DFT results

HSE06 gives monoclinic AgPbAlTe3 (space group Cm, monoclinic) a calculated density of 5.737 g/cm3, a ⟨d_NN⟩ of 2.728 Å, a unit-cell edge length a of 14.27 Å, a unit cell dimension b of 4.400 Å, a length of lattice vector c of 7.173 Å and a lattice parameter β (conventional cell) of 111.3 deg.
TM predicts that cubic ZnHfPtPd (space group F-43m, cubic) (in the unit cell of MgHfPtPd) has a calculated band-gap energy of 0.00 eV.
HSE06 predicts that tetragonal RuCoNiAl3 (space group P4mm, tetragonal) has a C33 of 372.0 GPa, a C44 of 123.5 GPa, a Poisson's ratio ν_H in the Hill approximation of 0.232, a longitudinal wave velocity of the polycrystalline aggregate of 7.270 km/s, a speed of sound (shear waves, polycrystal) of 4.294 km/s and a Debye temperature Θ_D from the average sound velocity of 617.0 K.
r²SCAN predicts that BaCaZnMg (space group F-43m) has a DOS within ~0.2 eV of E_F of 0.869 states/eV per atom, an average v_F of 3.786 10⁵ m/s, an orientationally averaged unscreened plasma frequency of 3.288 eV and a ⟨ρλ⟩ (orientational average) of 20.30 10⁻¹⁶ Ω m².
HSE06 gives cubic MgZn3Se4 (space group P-43m, cubic) a volume of 23.9 Å³ per atom.
LAK gives hexagonal iron germanide (+1.5% equibiaxial strain in (10-10)) a magnetic moment per atom of 1.23 μ_B/atom. Experiment gives FeGe (P213) a net moment of 0.5 μB/atom (on a bulk sample).
HSE06 gives tetragonal Rb2KTcO4 (space group I-4, tetragonal) (at a pressure of 10 GPa) a calculated min. direct gap of 2.869 eV.
PET-OMat-S (machine-learned potential) gives orthorhombic ZrNb3Ti4Ge4 (space group Amm2, orthorhombic) a B_0 of 140 GPa.
HSE06 gives rhombohedral HfTiGe2 (space group R-3m, rhombohedral) a calculated band-gap energy of 0.00 eV.
r²SCAN gives Ni2AuSn (space group Cmcm) a volume of 14.5 Å³ per atom.
M06-SX predicts that trigonal In2GeSTe2 (space group P3m1, trigonal) has a DOS within ~0.2 eV of E_F of 0.124 states/eV per atom.
PET-MAD-S 1.6 (machine-learned potential) predicts that tetragonal AgInTe2 (silver indium telluride) (space group I-42d, tetragonal) (+1.5% uniaxial strain parallel to [110]) has a wavenumber of the lowest-lying optical phonon at the Brillouin zone centre (negative if imaginary) of 30.01 cm⁻¹.